DFT results

Calculations on ordered Ba₀.₈Ca₀.₂O (space group I4/mmm, No. 139) with rigid-ion Morse (force field) yield a volume of 19.5 Å³ per atom. Calculations on rock-salt hafnium(IV) carbide (space group Fm3̄m, No. 225) with PET-OMat-S (machine-learned potential) yield an energy of formation of -1.01 eV per atom. In experiments on it, the formation enthalpy is -208 kJ/mol (298 K). With r2SCAN, we obtain for Cr₃W₂Ta₃N₄ (space group P4mm, No. 99) (at p = 6 GPa) a computed band gap of 0.00 eV. With PBEsol, we obtain for TaNbCN (space group P3m1) (+2.4% biaxial strain in the (11-20) plane, other dimensions held) a mean distance to the nearest neighbour of 2.061 Å, a shortest distance from Nb to its first shell of neighbours of 2.078 Å and a longest distance from Nb to its first shell of neighbours of 2.134 Å. Calculations on Al₃Ni₂Pt (space group Fmm2, No. 42) (+2.4% strain along [100], no Poisson relaxation) with PBEsol yield a density of states within about 0.2 eV of the Fermi level of 0.397 states/eV per atom, an energy relative to the unstrained cell of 5.856 meV/atom and a uniaxial stress, positive in tension of 5.758 GPa. Calculations on ordered Al₁.₅Ga₀.₅O₃ (space group R3, No. 146) with PBE yield a computed band gap of 4.53 eV. When Al1.5Ga0.5O3 (alloy, R-3c) is measured, the band gap is 7.88 eV (film, XPS energy-loss onset). With LDA, we obtain for GeTeO₄ (space group Cmmm, No. 65) a hole mass (harmonic mean over directions) of 0.530 m_e. Calculations on ordered InTe₀.₅Se₀.₅ (space group R3m, No. 160) with PBE+D3(BJ) yield a volume of 31.9 Å³ per atom. With HSE06@PBE, we obtain for ordered GaSe₀.₇₅S₀.₂₅ (space group P3m1, No. 156) (-3% equibiaxial strain in (0001)) a computed band gap of 2.15 eV. With PBEsol, we obtain for LiSbS₂ (space group R3̄m, No. 166) (remark: without LO-TO splitting) a top optical phonon of 285 cm⁻¹. Calculations on InH₂F (space group P4/mmm, No. 123) with r2SCAN yield a computed band gap of 0.00 eV. Calculations on MgMnCl₂Br₂ (space group C2/m, No. 12) with rVV10 yield a density of 3.420 g/cm³, a mean distance to the nearest neighbour of 2.599 Å, a lattice constant a of 12.35 Å, a lattice constant b of 3.759 Å, a lattice constant c of 6.543 Å and a β of the conventional cell of 97.83 °. Calculations on a 2D sheet of tungsten(IV) telluride (WTe₂) with PET-OMat-S (machine-learned potential) yield an energy of formation of -0.09 eV per atom. Calculations on SnPbO₂ (space group Cmc2₁, No. 36) (at p = 3 GPa) with LDA (remark: doubtful: the k-points may have missed a band edge, or a crossing of bands) yield a mean electron mass of 0.22 electron masses. With HSE06@PBE, we obtain for Ga5AlN6 (space group Cm) (-1.2% biaxial strain in the (001) plane) a computed band gap of 3.66 eV. Calculations on LiCs₂AsBr₆ (space group P4/mmm, No. 123) with PBEsol yield a density of 4.383 g/cm³, a mean distance to the nearest neighbour of 2.824 Å, a lattice constant a of 5.311 Å, a lattice constant c of 11.11 Å and a mean distance from the Li site to its 6 nearest neighbours of 2.761 Å.